Crystal & Space group & Case & Method & Remark & Highest Γ-point phonon frequency [1/cm] & lab value \\
\hline
Cl6PdS2 & P-1 & at p = 1 GPa & r²SCAN+D3(BJ) & doubtful: it relaxed to a cell whose proportions differ from the given one's by over 8%; without LO-TO splitting & 499 & - \\
Ge2Sn5Si & Cmm2 & -3% biaxial strain in the (001) plane & PBEsol & without LO-TO splitting & 352 & - \\
BeHg3S3Te & R3m & ε_[1-100] = -0.8%, uniaxial & MACE-MPA-0 (machine-learned potential) & without LO-TO splitting & 445 & - \\
GaGeK & P63/mmc & constrained to the KGaSi lattice & PET-MAD-S 1.6+D3(BJ) (machine-learned potential) & without LO-TO splitting & 299 & - \\
LiLuNiSn & F-43m & -2% biaxial strain in the (001) plane & HSE06 & without LO-TO splitting & 396 & - \\
Al3GaP3Sb & Cm & -3% strain along [010], no Poisson relaxation & HSE06 & without LO-TO splitting & 441 & - \\
beta-O3Te & - & ε_[0001] = +3%, uniaxial & r2SCAN & without LO-TO splitting & 838 & - \\
BiCu4Pd & F-43m & constrained to the PdCu4Sb lattice & PBEsol & without LO-TO splitting & 334 & - \\
HfPd & Cmcm & - & HSE06 & without LO-TO splitting & 176 & - \\
Ba3CaFe2S9 & P3m1 & - & PBEsol & not the ground state; without LO-TO splitting & 398 & - \\
NbNiSn & F-43m & at p = 4.5 GPa & MACE-MPA-0 (machine-learned potential) & without LO-TO splitting & 243 & - \\
TeZn & P63mc & - & r2SCAN & without LO-TO splitting & 200 & TeZn (zinc blende, F-43m): highest zone-centre phonon 177 cm⁻¹ (single crystal, 300 K, off-resonance Raman) \\
Hg8S3SeTe4 & P3m1 & - & r2SCAN & without LO-TO splitting & 251 & - \\
BiBr3Cl3Li2Rb & P1 & ε_biax = +0.5% in the (100) plane & PBEsol & without LO-TO splitting & 280 & - \\
Al3Fe4 & I4/mmm & +4.5% strain along [001], no Poisson relaxation & r2SCAN & without LO-TO splitting & 321 & - \\
BIn3P4 & P-4m2 & - & MACE-MPA-0 (machine-learned potential) & without LO-TO splitting & 437 & - \\
CdGa2Zr & P4/mmm & at p = 1.5 GPa & PET-MAD-S 1.6 (machine-learned potential) & without LO-TO splitting & 214 & - \\
CaGeHPt & P4/nmm & - & MACE-MPA-0 (machine-learned potential) & without LO-TO splitting & 806 & - \\
Mn2Sb2Sr & P-3m1 & +2% biaxial strain in (0001), no Poisson relaxation & HSE06 & not the ground state; doubtful: it relaxed to a cell whose proportions differ from the given one's by over 8%; without LO-TO splitting & 173 & - \\
C2SiZr & P3m1 & - & PBEsol & without LO-TO splitting & 766 & - \\
Au2Ba & P6/mmm & - & HSE06 & without LO-TO splitting & 100 & - \\
CuCd & Pnma & on the lattice of PdCd & SevenNet-0 (machine-learned potential) & without LO-TO splitting & 156 & - \\
GaGeV4 & P4/mmm & ε_biax = -2% in the (001) plane & r2SCAN & without LO-TO splitting & 342 & - \\
B2 TiCo & Pm-3m & +6.75% shear strain between [001] and [110] & PBEsol & without LO-TO splitting & 251 & - \\
CuPt2Zr & I4/mmm & - & EAM (force field) & doubtful: it relaxed to a cell whose proportions differ from the given one's by over 8%; without LO-TO splitting & 224 & - \\
La2Mg2Pd & I4/mmm & - & HISS & without LO-TO splitting & 215 & - \\
ordered AuBr0.5I0.5 & P-421m & at p = 2 GPa & PET-MAD-S 1.6+D3(BJ) (machine-learned potential) & without LO-TO splitting & 238 & - \\
ordered ZnSe0.75Te0.25 & P3m1 & - & PBEsol & without LO-TO splitting & 234 & - \\
B3PAsSb & Cm & - & r2SCAN & without LO-TO splitting & 763 & - \\
BrFOSn2 & Cmme & shear strain of +1.8% between the [010] and [001] directions & PBEsol & without LO-TO splitting & 417 & - \\
S5Se3Sn3Ta & Pm & constrained to the VSn3S5Se3 lattice & rVV10 & without LO-TO splitting & 346 & - \\
ordered Ge1.5Sn1.5C & Pmm2 & - & PBEsol & without LO-TO splitting & 695 & - \\